Formula; Symmetry; Case; experimental value; Theory; Computed smallest direct gap [eV]
Ge3HfTi2O9; P4mm; -; -; hybrid DFT (HSE06); 3.973
ordered W₀.₅Mo₀.₅Te₂; P6̄m2; +3% biaxial strain in the (0001) plane, other dimensions held; -; DFT (LDA); 0.766
BiScCaTe₂Se₂; P2/m; -; -; DFT-PBEsol; 0.824
Al₃As₂Sb; P3m1; on the lattice of Ga3As2Sb; -; hybrid DFT (HSE06); 1.244
beta-Al₂Ca₃N₄; -; +2% uniaxial strain along [001], other dimensions held; -; HSE06@PBE; 4.010
zinc-blende CdS; F4̄3m; -1.5% biaxial strain in the (111) plane; unstrained CdS (sphalerite, F-43m): band gap = 2.42 eV (298 K); GW (G0W0@PBE); 1.783
α-Si₃N₄; -; -0.8% biaxial strain in the (0001) plane; unstrained Si3N4 (P31c): optical gap = 5.6 eV (powder, diffuse reflectance edge); PBE0@PBE; 7.059
InSc4N5; R3m; -; -; LAK; 2.439